We ran an estimate of Ce³⁺'s light (r²SCAN+U ΔSCF and a learned potential's force constants) on strontium oxyorthosilicate (P4/ncc) and found that its estimated Stokes shift of the Ce³⁺ emission is 0.36 eV and its estimated FWHM of each of the two Ce³⁺ emission bands at room temperature is 243 meV. When nickel(II) stannate (R3c) (ion: Cu, by: interstitial, directions: 1) is calculated with HSE06 (on a learned potential's structures, which DFT didn't relax again where its forces were small, with any size correction from that potential's own relaxations, and in HSE06's lattice), the HSE06 migration barrier of interstitial Cu along the lowest-energy path is 1.36 eV. We ran r2SCAN meta-GGA on Mg2PdAg (Fm-3m) and found that its mean atomic volume is 16.8 Å³ per atom. When a (101)-oriented surface of MoCd7As16 (I222) is calculated with r2SCAN meta-GGA, the surface energy σ is 0.44 J/m². We ran derived from HSE06, and from the study of doping limits (r²SCAN+rVV10, against HSE06's band edges) on LiInSiTeSe3 (P1) and found that its energy span from the hole-doping limit to the electron-doping limit is 0.73 eV. When Be on Al's site in AgAlO2 (Pna21) is calculated with derived from HSE06, and from the study of a defect (r²SCAN+rVV10, against HSE06's band edges), the distance from the dopant's acceptor transition level to the nearer of the VBM and CBM is 1.19 eV. When Zn5Ga16Sn3SbAs23 (P1) is calculated with r2SCAN meta-GGA, the ΔH_f is -0.32 eV atom⁻¹. When a (001)-oriented surface of Bi12PdTa3O27F (P1) is calculated with r2SCAN meta-GGA (remark: may be polar), the surface energy σ is 0.64 J/m². When LaInPo (P4/nmm) is calculated with GGA-PBEsol, the density ρ is 8.12 g/cm³, the decomposition energy ΔE_d (compound minus competing phases) is 100 meV per atom and the density of states at the Fermi energy is 0.54 per eV per atom. When NaOH (P21/m) is measured, the volume is 10.98 Å³/atom (diffraction). When caustic soda (P4/nmm) is calculated with r²SCAN+rVV10, the mean atomic volume is 10.1 Å³ per atom. We ran r²SCAN+rVV10 on Zr6AuSn2 (P-62m) and found that its density ρ is 8.15 g/cm³, its decomposition energy ΔE_d (compound minus competing phases) is 25 meV per atom, its crystal binding energy relative to isolated atoms is 5.71 eV atom⁻¹ and its density of states at the Fermi energy is 0.74 per eV per atom. We ran r²SCAN+rVV10 on Y2GeS4 (Fd-3m) and found that its net magnetic moment μ is 0.00 μ_B/atom. We ran r²SCAN+rVV10 on Bi3Mn2SbSeS7 (P2_1/m) and found that its theoretical E_g is 1.07 eV. When CaRhGe3 (Pm-3n) is calculated with GGA-PBEsol, the incompressibility is 101 GPa. We ran r2SCAN meta-GGA on Ta3CdP2S2 (R-3m) and found that its mean atomic volume is 18.2 Å³ per atom. When CuSbN2F6 (Pnma) is calculated with r²SCAN+rVV10, the net magnetic moment μ is 0.00 μ_B/atom. We ran r2SCAN meta-GGA on FeV3N4 (P-6m2) and found that its G-modulus is 219 GPa and its elastic modulus is 525 GPa. We ran r²SCAN+rVV10 on K2CuNbSe4 (Fddd) and found that its net magnetic moment μ is 0.00 μ_B/atom. When InCrNbO7 (P-1) is calculated with DD-r²SCANH with spin-orbit coupling, the lowest direct band-to-band transition energy minus band gap in DD-r2SCANH is 0.05 eV. We ran r²SCAN+rVV10 on Zn2AsI (Pna2_1) and found that its G-modulus is 18 GPa and its elastic modulus is 48 GPa. We ran r2SCAN meta-GGA on Sc3HfC2 (P3m1) and found that its incompressibility is 99 GPa. We ran r²SCAN+rVV10 on AlGeAsO6 (P4_2nm) and found that its CBM effective mass is 0.36 mₑ. When Sr2La5O3N4 (I4/mmm) is calculated with r²SCAN+rVV10, the G-modulus is 67 GPa and the elastic modulus is 170 GPa. We ran r2SCAN meta-GGA on K3Ga3As4O12 (I-43d) and found that its mean atomic volume is 19.1 Å³ per atom.